Hg2ZnTe2I2 [#1] was studied in r2SCAN, where its electronic part of the relative permittivity at the r²SCAN level equals 6.90.

Within r2SCAN, Sr3Au2O6 [#47] is found to have an electronic part of the relative permittivity at the r²SCAN level of 4.04.

alpha-cesium lead iodide was studied in r2SCAN, where its electronic part of the relative permittivity at the r²SCAN level equals 5.39.

Within r2SCAN, LiBiO2 [#13] is found to have an electronic part of the relative permittivity at the r²SCAN level of 4.56.

SrMg2N2 [#194] was studied in r2SCAN, where its electronic part of the relative permittivity at the r²SCAN level equals 5.40.

Within r2SCAN, AcBr2F [#194] is found to have an electronic part of the relative permittivity at the r²SCAN level of 3.21.

Within r2SCAN, cubic scandium nitride is found to have an electronic part of the relative permittivity at the r²SCAN level of 10.27. As measured, ScN (Fm-3m) has an electronic permittivity of 8.3 (film, spectroscopic ellipsometry).

gallium(III) sulfide [#44] was studied in r2SCAN, where its electronic part of the relative permittivity at the r²SCAN level equals 5.47. Measurements on Ga2S3 (γ, F-43m) find an electronic permittivity of 5.8 (298 K, infrared reflectivity).

Within r2SCAN, LiAlTe2 [I-42d] is found to have an electronic part of the relative permittivity at the r²SCAN level of 5.60.

vacancy-ordered double perovskite cesium tellurium chloride [#225] was studied in r2SCAN, where its electronic part of the relative permittivity at the r²SCAN level equals 3.30.

Within r2SCAN, lead fluoride [#225] is found to have an electronic part of the relative permittivity at the r²SCAN level of 3.19. As measured, it has an electronic permittivity of 2.9 (fluorite, approximate value).

Within r2SCAN, BiAsO4 [I41/amd] is found to have an electronic part of the relative permittivity at the r²SCAN level of 4.45.

SiCH2Br2 [#40] was studied in r2SCAN, where its electronic part of the relative permittivity at the r²SCAN level equals 3.02.

Within r2SCAN, AgTaO3 [R-3c] is found to have an electronic part of the relative permittivity at the r²SCAN level of 5.92.

Within r2SCAN, SiSeS [I4122] is found to have an electronic part of the relative permittivity at the r²SCAN level of 5.19.

Within r2SCAN, SrBiO2Br [#63] is found to have an electronic part of the relative permittivity at the r²SCAN level of 4.09.

Within r2SCAN, CsYZnSe3 [Cmcm] is found to have an electronic part of the relative permittivity at the r²SCAN level of 5.04.

barium orthotitanate [#139] was studied in r2SCAN, where its electronic part of the relative permittivity at the r²SCAN level equals 4.73.

Within r2SCAN, LiGe2N3 [Cmc21] is found to have an electronic part of the relative permittivity at the r²SCAN level of 4.82.

NaIrPbH6 [F-43m] was studied in r2SCAN, where its electronic part of the relative permittivity at the r²SCAN level equals 5.10.

Within r2SCAN, Cs2LiAlAs2 [#72] is found to have an electronic part of the relative permittivity at the r²SCAN level of 6.31.

Within r2SCAN, Rb2CaSnO4 [#11] is found to have an electronic part of the relative permittivity at the r²SCAN level of 2.91.

Within r2SCAN, RbLaSe2 [R-3m] is found to have an electronic part of the relative permittivity at the r²SCAN level of 4.77.

chalcopyrite copper aluminum diselenide was studied in r2SCAN, where its electronic part of the relative permittivity at the r²SCAN level equals 6.88. Experimentally, it has an electronic permittivity of 6.3 (chalcopyrite, from refractive index squared).